1. caesium peroxide (Immm), +3% [001] uniaxial strain, lateral dimensions fixed: DFT (PBEsol) (remark: without LO-TO splitting) highest phonon wavenumber at q = 0 (without LO–TO splitting) 831 cm⁻¹ [lab value: unstrained CsO (Immm): highest zone-centre phonon = 742 cm⁻¹ (by Raman scattering)]
2. LaGa₂ (P6/mmm): MACE-MPA-0 (machine-learned potential) (remark: without LO-TO splitting) highest phonon wavenumber at q = 0 (without LO–TO splitting) 223 cm⁻¹
3. TiS2 (P63/mmc), -1.5% uniaxial strain along [0001]: rVV10 (remark: without LO-TO splitting) highest phonon wavenumber at q = 0 (without LO–TO splitting) 371 cm⁻¹
4. Bi₂Pd (I4/mmm): vdW-DF-C09 (remark: without LO-TO splitting) highest phonon wavenumber at q = 0 (without LO–TO splitting) 108 cm⁻¹